Calculated properties

compound & symmetry & theory & volume per atom [Å^3/atom] & lab value \\
\hline
B$_2$AsSb & R3m, rhombohedral & WC & 15.7 & - \\
Hg$_3$CdZn$_2$Te$_6$ & Cm, monoclinic & LDA & 31.6 & - \\
WSSe & P-3m1 & PBE+D3(BJ) & 18.6 & - \\
InAlGaLi$_3$O$_6$ & Cm, monoclinic & PBEsol & 9.3 & - \\
zinc-blende Si$_{0.5}$Ge$_{0.5}$ & F$\bar{4}$3m, cubic & BLYP & 23.2 & - \\
PbZrO$_4$ & I4$_1$/amd, tetragonal & SevenNet-l3i5 (machine-learned potential) & 14.1 & - \\
Nb$_2$PbSrO$_6$ & Fm$\bar{3}$m, cubic & r2SCAN & 13.3 & - \\
PbFCl-type BiOBr & - & r2SCAN+D3(BJ) & 21.0 & volume 20.64 Å³/atom (diffraction) \\
MgZn4S5 & Imm2 & r2SCAN & 20.2 & - \\
AlCu$_5$ & P2/m, monoclinic & LDA & 11.5 & - \\
ordered CsCl$_{0.5}$Br$_{0.5}$ & R$\bar{3}$m, rhombohedral & PET-OMAD-S (machine-learned potential) & 43.6 & - \\
SiO$_2$ & P2$_1$, monoclinic & PBEsol & 15.4 & SiO2 (P3221): volume 12.56 Å³/atom (diffraction) \\
CdGeN2 & R3m & SevenNet-l3i5 (machine-learned potential) & 14.0 & - \\
MgZnO2 & Pmc21 & rigid-ion Morse (force field) & 11.8 & - \\
Al$_2$GaIn$_3$N$_6$ & Cm, monoclinic & PBEsol & 13.1 & - \\
Sc$_2$Y$_2$Si$_3$ & P$\bar{6}$m2, hexagonal & r2SCAN & 25.4 & - \\
Pd$_4$SeO$_3$ & I$\bar{4}$2m, tetragonal & LDA & 14.0 & - \\
ordered Sb$_2$Se$_{1.5}$Te$_{1.5}$ & P2/m, monoclinic & PBE+D3(BJ) & 28.9 & - \\
Al$_6$Sb$_2$PAs$_3$ & P31m, trigonal & PET-MAD-S 1.6 (machine-learned potential) & 24.6 & - \\
Al$_4$Sb$_2$AsP & P$\bar{4}$2m, tetragonal & PBEsol & 25.2 & - \\
Mo$_2$Ti$_2$ZrHfN$_6$ & Pm, monoclinic & r2SCAN & 10.6 & - \\
ZnO & P42/mnm & r2SCAN+D3(BJ) & 12.2 & ZnO (P63mc): volume 11.90 Å³/atom (293 K, diffraction) \\
NaTl-type ZnLi & Fd$\bar{3}$m, cubic & PBE & 14.7 & volume 15.14 Å³/atom (diffraction) \\
BeGeAs$_2$ & R3m, rhombohedral & PBE & 20.4 & - \\